[PET-OMat-S (machine-learned potential)] trigonal NiRhAl4 (P3m1): bulk modulus = 117 GPa
[PET-OMat-S (machine-learned potential)] orthorhombic Nb3B4 (Immm), (100) biaxial strain, ε = -1%: atomic volume = 10.5 Å3/atom [measured: unstrained Nb3B4 (Immm): volume 10.97 Å³/atom (diffraction)]
[LDA] Ru3Te2 (R32): electronic density of states near the Fermi level (within about 0.2 eV) = 1.323 states/eV per atom
[rVV10] rhombohedral yttrium bromide (R-3): atomic volume = 34.2 Å3/atom
[PET-OMAD-S (machine-learned potential)] rhombohedral Cd2Zn5Te7 (R3m), (0001) biaxial strain, ε = -0.5%: strain energy E_s = 0.381 meV/atom, mean biaxial stress (tension positive) = -0.427 GPa
[r²SCAN] tetragonal Cu3GeO4 (I-42m): theoretical band-gap energy = 0.00 eV
[HSE06] α-Zn3P2 (P42/nmc), -1% biaxial strain in the (001) plane: theoretical direct gap E_g,dir = 1.176 eV, strain energy E_s = 1.823 meV/atom, mean biaxial stress (tension positive) = -1.264 GPa [measured: unstrained Zn3P2 (P42/nmc): band gap 1.5 eV (300 K, direct)]
[PBEsol] orthorhombic La3TaS7 (Cmcm), (001) biaxial strain, ε = +1%: atomic volume = 23.2 Å3/atom
[r²SCAN] orthorhombic La2ScSn2 (Immm): electronic density of states near the Fermi level (within about 0.2 eV) = 0.863 states/eV per atom, Hill shear modulus = 37.99 GPa, polycrystalline Young's modulus (Hill) = 94.03 GPa, VRH Poisson's ratio = 0.237, isotropic aggregate V_P = 4.272 km s⁻¹, S-wave velocity of the polycrystalline material = 2.507 km s⁻¹
[HSE06] hcp aluminum, strained +3.6% in shear between [0001] and [11-20]: theoretical band-gap energy = 0.00 eV [measured: unstrained Al (phase not stated): band gap 0 eV (a metal, no gap)]
[AM05] cubic CdAuSn (F-43m): electronic density of states near the Fermi level (within about 0.2 eV) = 0.308 states/eV per atom, average band velocity magnitude at E_F = 11.09 10⁵ m/s
[PBEsol+DMFT] FeSn4 (P4/mcc), +1% biaxial strain in the (001) plane: max. long-lived d moment (PM state) = 0.462 μB, largest unscreened (instantaneous) d-shell local moment = 1.771 μB, mass enhancement factor = 1.429
[r2SCAN+SOC] tetragonal CdCoO2 (P4/mmm): magnetic moment = 0.75 μ_B/atom
[PBEsol] rhombohedral GaAuTe2 (R-3m): electronic density of states near the Fermi level (within about 0.2 eV) = 0.487 states/eV per atom, average band velocity magnitude at E_F = 8.871 10⁵ m/s
[r2SCAN+D3(BJ)] orthorhombic GaAlTe3 (Cmc21): E_f = -0.42 eV atom⁻¹
[PBEsol] hexagonal TaIn2 (P6222), at the lattice parameters of TaSn2: theoretical band-gap energy = 0.00 eV
[SevenNet-0+D3(BJ) (machine-learned potential)] orthorhombic HoSCl (Pmmn), +0.75% strain applied along the [001] axis: strain energy E_s = 0.109 meV/atom, uniaxial tensile stress (negative in compression) = 0.174 GPa
[r²SCAN] orthorhombic Sc5Bi4Se (Immm): atomic volume = 25.9 Å3/atom
[MACE-MPA-0 (machine-learned potential)] MoFe4Au (F-43m), -2% biaxial strain in the (001) plane: atomic volume = 12.5 Å3/atom
[LDA] tetragonal ZrNiGe (P4/nmm): electronic density of states near the Fermi level (within about 0.2 eV) = 0.529 states/eV per atom
[B3PW91] monoclinic KHSe (Cc): theoretical direct gap E_g,dir = 4.238 eV, 50th-percentile optical transition energy = 8.852 eV
[r2SCAN+rVV10] indium beta-alumina (InAl11O17), (10-10) biaxial strain, ε = +2%: strain energy E_s = 8.603 meV/atom, mean biaxial stress (tension positive) = 6.296 GPa
[MACE-MPA-0+D3(BJ) (machine-learned potential)] LaAuO2 (P2/c): Hill shear modulus = 23.67 GPa, polycrystalline Young's modulus (Hill) = 65.78 GPa, VRH Poisson's ratio = 0.389, isotropic aggregate V_P = 3.926 km s⁻¹, S-wave velocity of the polycrystalline material = 1.672 km s⁻¹, elastic Debye temperature θ_D = 214.6 K
[HSE06+D3(BJ)] triclinic C8H6N2O2S4 (P-1), under 1.5 GPa pressure: theoretical band-gap energy = 1.69 eV
[HSE06] orthorhombic Ga2TaSbO8 (Cmmm), under 6 GPa pressure: theoretical band-gap energy = 3.52 eV
[HSE06] tetragonal CaAgTeF (P4/nmm), +0.5% strain applied along the [001] axis (remark: doubtful): direction-averaged hole mass m_h (harmonic mean) = 0.616 mₑ
[rVV10] triclinic C20H20F6O4PS12 (P-1), -0.75% strain applied along the [010] axis: electronic density of states near the Fermi level (within about 0.4 eV) = 0.067 states/eV per atom
[HSE06] orthorhombic Ge3SeTe2 (Pmmn), -1.2% strain applied along the [100] axis: theoretical band-gap energy = 0.47 eV
[HISS] rhombohedral Pb2CdSnSe4 (R-3m): theoretical band-gap energy = 0.72 eV
[WC] cubic Co7Sn (Fm-3m), at the lattice parameters of Pd7Sn: magnetic moment = 1.51 μ_B/atom
[rVV10] trigonal Pt2ZnGe2 (P-3m1), under 2 GPa pressure: theoretical band-gap energy = 0.00 eV
[r²SCAN] RuAl2 (I4/mmm), +0.5% uniaxial strain along [001]: avg. transverse strain ε_T = -0.125 %